First-principles data

* zinc metasilicate (space group Ibam, #72), initially orthorhombic Ibam: GGA-PBE atomic volume 14 Å³ per atom [measured: ZnSiO3 (C2/c): volume 11.05 Å³/atom (diffraction)]
* Sn3Si3C4Ge2 (space group Cm), +3% biaxial strain in the (001) plane: PET-OMAD-S (machine-learned potential) atomic volume 17 Å³ per atom
* Ce$_2$TiO$_6$ (space group P$\bar{3}$m1, #164): MACE-MPA-0+D3(BJ) (machine-learned potential) atomic volume 12 Å³ per atom
* copper gallium oxide (space group R3m, #160): GGA-PBE atomic volume 13 Å³ per atom [measured: CuGaO2 (R-3m): volume 11.32 Å³/atom (diffraction)]
* HZO (space group Pmmn, #59), [100] axis strained uniaxially by +1.6%: SevenNet-l3i5 (machine-learned potential) atomic volume 12 Å³ per atom
* LuScTi$_2$O$_7$ (space group C2, #5): SevenNet-l3i5 (machine-learned potential) atomic volume 14 Å³ per atom
* Fe$_2$Co$_3$Ni$_3$ (space group Pmmm, #47), +3% biaxial strain parallel to (001): GGA-PBEsol atomic volume 11 Å³ per atom
* Sc3GaO6 (space group R3): GGA-PBE atomic volume 11 Å³ per atom
* Cu$_3$S$_2$Se (space group P$\bar{6}$m2, #187), [0001] axis strained uniaxially by +2.4%: GGA-PBEsol atomic volume 17 Å³ per atom
* La$_4$CrGa$_6$Ge$_6$ (space group Im$\bar{3}$m, #229): GGA-PBE atomic volume 21 Å³ per atom
* IrAl$_3$ (space group P6$_3$/mmc, #194): PET-OMAD-S (machine-learned potential) atomic volume 15 Å³ per atom
* NbTi (space group Pm$\bar{3}$m, #221): SCAN atomic volume 17 Å³ per atom
* Y$_3$ScCu$_4$ (space group Im$\bar{3}$m, #229), +0.5% biaxial strain parallel to (111): SevenNet-0 (machine-learned potential) atomic volume 20 Å³ per atom
* disilicon carbide (space group P$\bar{3}$m1, #164): GFN1-xTB (tight binding) atomic volume 16 Å³ per atom
* Mg$_3$Hg (space group Pm$\bar{3}$m, #221): PET-OMAD-S (machine-learned potential) atomic volume 21 Å³ per atom [measured: Mg3Hg (R32): volume 21.68 Å³/atom (diffraction)]
* CaLa$_2$SnO$_6$ (space group R$\bar{3}$, #148), under an applied pressure of 3 GPa: PBEsol+D3(BJ) atomic volume 14 Å³ per atom